Simulation summary

Calculations on WIr in I41/amd with r2SCAN-L yield a density of states within about 0.2 eV of the Fermi level of 0.825 states/eV per atom and a mean Fermi velocity of 4.676 10⁵ m/s.
Calculations on ordered Al0.5In0.5Sc in Cmcm with DFT (PBEsol) yield a bulk modulus of 77 GPa.
Calculations on Cu2CdGeS2Se2 in Fmm2 (-3.6% biaxial strain in the (001) plane, other dimensions held) with PET-OMAD-S (machine-learned potential) yield a lowest optical phonon at the zone centre (negative if imaginary) of 31.34 cm⁻¹.
With mBJ, we obtain for MgZn2S3 in P31m a calculated smallest direct gap of 4.021 eV.
Experimentally, ZrTe2 (P-3m1) has a density of 6.38 g/cm³. With r2SCAN+D3(BJ), we obtain for ZrTe2 in R-3m a density of 5.999 g/cm³, a mean distance to the nearest neighbour of 2.904 Å, a lattice constant a of 3.986 Å, a lattice constant c of 20.91 Å and a mean distance from the Zr site to its 6 nearest neighbours of 2.904 Å.
With HSE12s, we obtain for Nb2Se5 in C2/c a volume of 24.9 Å³ per atom.
Calculations on Rh2Co3Ni in C2/m (-1% uniaxial strain along [001]) with DFT (PBEsol) yield a volume of 11.6 Å³ per atom.
With PET-OMAD-S (machine-learned potential), we obtain for YSc2InN4 in Cmmm (+0.5% biaxial strain in the (001) plane) a lowest optical phonon at the zone centre (negative if imaginary) of 118.2 cm⁻¹.
Calculations on Zn4AsPN6 in Cm with HSE06 hybrid DFT yield a calculated smallest direct gap of 3.977 eV.
Measurements on unstrained TiSe2 (1T, normal state (1x1x1), P-3m1) find a band gap of 0.08 eV (300 K, ARPES). Calculations on 1T-TiSe2 in P-3m1 (+1.2% uniaxial strain along [11-20]) with rVV10 yield a calculated band gap of 0.00 eV.
Calculations on I2BrF in C2/m with rVV10 yield a volume of 32.6 Å³ per atom.
With PET-OMat-S (machine-learned potential), we obtain for Ba3SrZn2P2Sb2 in Pm a volume of 33.7 Å³ per atom.
With DFT (PBEsol), we obtain for BeHg4STe4 in Imm2 a volume of 29.7 Å³ per atom.
Calculations on BiInSb2S6 in Cm (at 8 GPa) with PBEsol+D3(BJ) yield a calculated smallest direct gap of 0.385 eV.
With PET-OMat-S (machine-learned potential), we obtain for MgCd5Se2Te4 in P3m1 a shear modulus (Hill average) of 13.27 GPa, a Young's modulus (Hill average) of 35.54 GPa, an elastic constant C11 of 55.36 GPa, an elastic constant C12 of 29.87 GPa, an elastic constant C13 of 24.83 GPa and an elastic constant C33 of 62.61 GPa.
Calculations on ScAsO3 in R3m with DFT (PBEsol) yield a bulk modulus of 90 GPa.
With r2SCAN meta-GGA, we obtain for pyrochlore Lu2Ti2O7 in Fd-3m a static dielectric constant of 278.0.
Calculations on NiZrO3 in R-3 with DFT (PBEsol) yield a lowest optical phonon at the zone centre (negative if imaginary) of 164.1 cm⁻¹.
Calculations on Mg2BeHgZn2Te6 in C2 with optPBE-vdW yield a formation energy of -0.53 eV per atom.
Calculations on Li2YLuSeS3 in Pm with DFT (PBEsol) yield a transverse speed of sound in a polycrystal of 2.606 km/s and an elastic Debye temperature of 317.9 K.
With PET-OMAD-S (machine-learned potential), we obtain for CsScTe2 in Ama2 a lowest optical phonon at the zone centre (negative if imaginary) of 20.30 cm⁻¹.
With HSE06 hybrid DFT, we obtain for epsilon-Ag3Sn in Pmmn (-1% biaxial strain in the (001) plane) a density of states within about 0.2 eV of the Fermi level of 0.219 states/eV per atom, an energy relative to the unstrained cell of 1.400 meV/atom and a mean in-plane stress, positive in tension of -1.306 GPa.
Calculations on CaAu2GaGe in I4mm (on the lattice of CaRh2GaGe) with r2SCAN meta-GGA yield a resistivity from phonons at 300 K (in the basal plane) of 21.02 μΩ cm, a resistivity from phonons at 300 K (along c) of 15.72 μΩ cm, an electron-phonon coupling constant λ of 0.543 and an electrons' mean free path at 300 K of 6.879 nm.
With r2SCAN meta-GGA, we obtain for SnPb3 in R3m a density of states within about 0.4 eV of the Fermi level of 0.225 states/eV per atom, a shear modulus (Hill average) of 12.22 GPa, a Young's modulus (Hill average) of 32.53 GPa, an elastic constant C11 of 50.32 GPa, an elastic constant C12 of 23.42 GPa and an elastic constant C13 of 22.01 GPa.